Simulation summary

TASK gives CoNiSi3V (R3m, rhombohedral) an optical transition energy (median) of 2.840 eV.
r2SCAN meta-GGA predicts that NbMnIn (P63/mmc) has a transverse wave speed c_T in a polycrystalline solid of 2.648 km/s and a θ_D^el of 336.4 K.
In the lab, Sn3Y (Pm-3m) shows a = 4.667 Å (experimental value quoted from Kawashima et al.). DFT (PBEsol) gives AuCu3-type Sn3Y a volumetric mass density of 7.377 g/cm³, an average distance from each atom to its closest neighbor of 3.284 Å, a unit cell dimension a of 4.644 Å and a mean Y-site bond distance (CN = 12) of 3.284 Å.
DFT-LDA gives ordered Sn0.5Si2.5C (Pmm2, orthorhombic) (+5.4% shear deformation between [010] and [100]) a calculated VBM–CBM gap of 0.00 eV.
DFT (PBEsol) gives ordered Ti0.75Hf0.25Mn (Fmmm, orthorhombic) (at the lattice parameters of Ti3TaMn4) (remark: doubtful: the average over energy may be far from the value at the Fermi level itself, and can even change the other way) an electronic DOS in a window of about ±0.4 eV centered on the Fermi energy of 1.279 states/eV per atom.
PBEsol+SOC predicts that AlFeTl (I4mm, tetragonal) (at the lattice parameters of FeGeAl) has an electronic DOS in a window of about ±0.2 eV centered on the Fermi energy of 0.613 states/eV per atom.
PET-OMAD-S (machine-learned potential) gives ZrSiSe (zirconium silicon selenide) (P4/nmm, tetragonal) an enthalpy of formation of -1.19 eV atom⁻¹.
DFT (PBEsol) gives AlGaPt2Rh (Cmmm, orthorhombic) (+2.4% biaxial strain parallel to (100)) an electronic DOS in a window of about ±0.2 eV centered on the Fermi energy of 0.303 states/eV per atom, a total energy per atom referenced to zero strain of 14.85 meV/atom and a mean in-plane stress σ_∥ (positive = tensile) of 6.790 GPa.
DFT (PBEsol) gives MgAl2P2 (P63/mmc) an elastic constant C44 of 34.80 GPa, a VRH Poisson's ratio of 0.249, a polycrystalline longitudinal elastic wave velocity v_l of 7.486 km/s, a transverse wave speed c_T in a polycrystalline solid of 4.330 km/s and a θ_D^el of 533.8 K.
HSE06+D3 predicts that CH7N7O4 (Pc) (+1.5% biaxial strain in the (001) plane) has a d_max from N to its first coordination shell of 1.360 Å and an ε_⊥ (normal to the (001) plane) of -1.711 %.
DFT (PBEsol) predicts that NiO6PtSr2 (P-3m1, trigonal) (remark: without LO-TO splitting) has a top zone-centre optical mode of 644 1/cm.
As measured, AlCTa2 (211 MAX phase, P63/mmc) at ambient pressure has a band gap of 0 eV (a metal, no gap). HSE06 hybrid DFT gives 211 MAX phase AlCTa2 (pressure: 10 GPa) a calculated VBM–CBM gap of 0.00 eV.